Task: estimate the HSE06 hybrid DFT result for the (010) surface plane of InAl$_{3}$N$_{4}$ (#8) (t$_{film}$ = 6.4 Å).
Answer: calculated minimum vertical band gap 2.905 eV

Q: What does r2SCAN+D3(BJ) give for a free-standing 2D crystal of Sb$_{4}$Se$_{3}$Te$_{3}$ (#8) (1 monolayer)?
A: The calculated minimum vertical band gap is 1.022 eV.

Task: estimate the HSE06@PBE result for the (100) surface plane of Na$_{2}$CsBO$_{3}$ (#59) (t$_{film}$ = 11.7 Å).
Answer: calculated minimum vertical band gap 3.916 eV

Q: What does PBE0@PBE give for a free-standing 2D crystal of In$_{2}$SeS (#160) (2-layer)?
A: The calculated minimum vertical band gap is 2.551 eV.

Task: estimate the PBE0@PBE result for a (110)-oriented film of cesium chloride (slab thickness of about 8 Å).
Answer: calculated minimum vertical band gap 6.320 eV

Task: estimate the revPBE+D3 result for the (11-20) surface plane of Al$_{5}$P$_{4}$As (#160) (t$_{film}$ = 7.8 Å).
Answer: calculated minimum vertical band gap 1.522 eV

Q: What does HSE06@PBE give for a free-standing 2D crystal of ZrHf$_{2}$S$_{6}$ (#148) (2-layer)?
A: The calculated minimum vertical band gap is 2.599 eV.

Q: What does DFT (PBE) give for the (11-20) surface of wurtzite InN (P63mc) (7.2 Å film)?
A: The calculated minimum vertical band gap is 0.603 eV.
As measured, bulk InN (P63mc) has a band gap of 0.7 eV (photoluminescence).